How well do first-principles methods describe rock-salt ErSb (Fm-3m)?

Debye temperature: measured: 237 K | calculated: r2SCAN+rVV10 247 K
Lattice constant a: measured: 6.106 Å (diffraction); 6.11 Å (NaCl type); 6.117 Å (polycrystal, powder X-ray diffraction) | calculated: GGA-PBEsol 6.13 Å; GGA-PBE 6.244 Å